DFT results

As measured, BaFe2As2 (122-type iron arsenide, I4/mmm) has a work function of 1.8 eV ((001) face, photoemission spectroscopy). RPBE predicts that a (100)-oriented tetragonal BaFe2As2 surface in I4/mmm (film thickness 11.7 Å) (remark: doubtful) has a work function Φ of 3.65 eV.